rock-salt scandium monosulfide in Fm-3m ((110) in-plane biaxial strain of -0.75%) was studied in PET-OMAD-S (machine-learned potential) (remark: without LO-TO splitting), where its highest Γ-point phonon frequency equals 347 cm-1.

Within SevenNet-l3i5 (machine-learned potential), Pb2HfNbO6 in R3m (remark: without LO-TO splitting) is found to have a highest Γ-point phonon frequency of 711 cm-1.

ordered Hg0.5Zn0.5S in R3m was studied in LDA (remark: without LO-TO splitting), where its highest Γ-point phonon frequency equals 336 cm-1.

Within r²SCAN, CdSbS2Br in C2/m (-3% strain applied along the [100] axis) (remark: without LO-TO splitting) is found to have a highest Γ-point phonon frequency of 321 cm-1.

Within PBE, beta-brass (CuZn) in Pm-3m (remark: without LO-TO splitting) is found to have a highest Γ-point phonon frequency of 195 cm-1.

Within LDA, NbMnCoAl in F-43m ((001) in-plane biaxial strain of -1.5%) (remark: without LO-TO splitting) is found to have a highest Γ-point phonon frequency of 361 cm-1.

AgCuAl2S4 in I-4 was studied in PBE (remark: without LO-TO splitting), where its highest Γ-point phonon frequency equals 431 cm-1.

Within PBE, HfSnO4 in Cmmm (remark: without LO-TO splitting) is found to have a highest Γ-point phonon frequency of 738 cm-1.

Within MACE-MPA-0 (machine-learned potential), Sn3Se2O4 in C2 (remark: without LO-TO splitting) is found to have a highest Γ-point phonon frequency of 742 cm-1.

Within LDA, K2PtSeS in Pmmm ((001) in-plane biaxial strain of -2.4%) (remark: without LO-TO splitting) is found to have a highest Γ-point phonon frequency of 358 cm-1.

Within rev-vdW-DF2, InYAl2N4 in P-42m (remark: without LO-TO splitting) is found to have a highest Γ-point phonon frequency of 652 cm-1.

NiCoAl5 in R3m was studied in PET-OMat-S (machine-learned potential) (remark: without LO-TO splitting), where its highest Γ-point phonon frequency equals 343 cm-1.

ZrVN2 in P4/mmm was studied in MACE-MPA-0 (machine-learned potential) (remark: without LO-TO splitting), where its highest Γ-point phonon frequency equals 481 cm-1.

Ga2AlAs3 in P3m1 (on the lattice of In2AlAs3) was studied in PBEsol (remark: without LO-TO splitting), where its highest Γ-point phonon frequency equals 305 cm-1.

Within MACE-MPA-0 (machine-learned potential), YGa2InN4 in I-4m2 (remark: without LO-TO splitting) is found to have a highest Γ-point phonon frequency of 584 cm-1.

stishovite (silica) in P42/mnm (+2.4% strain applied along the [110] axis) was studied in PBE (remark: without LO-TO splitting), where its highest Γ-point phonon frequency equals 885 cm-1. In the lab, unstrained SiO2 (P42/mnm) shows a highest zone-centre phonon of 966.2 cm⁻¹ (Raman).

A two-dimensional structure of indium monoselenide was studied in PBE (remark: without LO-TO splitting), where its highest Γ-point phonon frequency equals 217 cm-1.

Within LDA, B2NSb in P-6m2 (remark: without LO-TO splitting) is found to have a highest Γ-point phonon frequency of 1087 cm-1.

Within MACE-MPA-0 (machine-learned potential), Bi2O5 in Cmmm (remark: without LO-TO splitting) is found to have a highest Γ-point phonon frequency of 531 cm-1.

Within PBE, CaC2-type strontium carbide (+1% strain applied along the [001] axis) (remark: without LO-TO splitting) is found to have a highest Γ-point phonon frequency of 1853 cm-1. In experiments on unstrained SrC2 (I4/mmm), the highest zone-centre phonon is 1850 cm⁻¹ (powder).

La2SSe2 in P-6m2 (-2.4% biaxial strain in the (10-10) plane) was studied in PET-MAD-S 1.6+D3(BJ) (machine-learned potential) (remark: without LO-TO splitting), where its highest Γ-point phonon frequency equals 321 cm-1.

yttrium indium oxide in R32 was studied in PBEsol (remark: without LO-TO splitting), where its highest Γ-point phonon frequency equals 578 cm-1. Experiment gives YInO3 (P63cm) a highest zone-centre phonon of 611 cm⁻¹ (powder, 295 K, Raman).

Within PET-OMAD-S (machine-learned potential), ordered Hf0.5Ti0.5Se2 in P-4m2 (remark: without LO-TO splitting) is found to have a highest Γ-point phonon frequency of 241 cm-1.

ZnSiN2 in R3m (on the lattice of ZnGeN2) was studied in LDA (remark: without LO-TO splitting), where its highest Γ-point phonon frequency equals 939 cm-1.